When the point defect Va$_{\mathrm{Cr}}$ (q = 0) in TaMo$_{2}$CrN$_{2}$ (space group P4mm, No. 99) (24-atom simulation cell) is calculated with r²SCAN, the avg. 1NN radial relaxation around the defect (+ outward, − inward) is 0.100 Å and the maximum atomic displacement in the host lattice is 0.115 Å.
When Co substituting for Pd in ScPdAg (space group I4mm) (1 in 9) is calculated with HSE, the density of states within about 0.4 eV of the Fermi energy is 0.444 states/eV per atom, the electron spin polarization in an energy window around E$_{F}$ is -0.19 %, the net spin magnetic moment per cell is 1.523 Bohr magnetons and the maximum site-projected spin moment is 2.000 Bohr magnetons.
We ran r²SCAN on P substituting for C (site 1 of 8) in Zr3NbSi4C8 (space group Pm) (1 in 16) and found that its ΔE$_{sub}$ is 1.2 eV.
When an ultrathin sheet of MgSnGe$_{2}$O$_{6}$ (space group R3, No. 146) (2 ML) is calculated with r2SCAN+rVV10, the nearest-neighbor distance averaged over all atoms is 1.915 Å, the separation of the outermost nuclei along the surface normal is 10.11 Å and the mean layer spacing is 6.545 Å.
We ran r2SCAN+SOC on Hf2Ta3Nb2C7 (space group I4mm) (remark: doubtful: it includes the strain energy of another functional's geometry) and found that its E$_{form}$ is -0.8 eV atom⁻¹.
When the (010) surface of Sc3Ga2N5 (space group Immm) (8.9 Å film) is calculated with MS-PBEl, the ionization potential is 3.9 eV.
We ran HSE on the point defect Sb$_{\mathrm{As}}$ in MgPt$_{5}$As (space group P4/mmm, No. 123) (1-in-4 replacement) and found that its density of states within about 0.4 eV of the Fermi energy is 0.334 states/eV per atom.
When PbGeO3 (R-3) is measured, the volume is 17.08 Å³/atom (293 K, diffraction). We ran r²SCAN on PbGeO3 (space group Pm-3m) and found that its average volume per atom is 11 Å³/atom.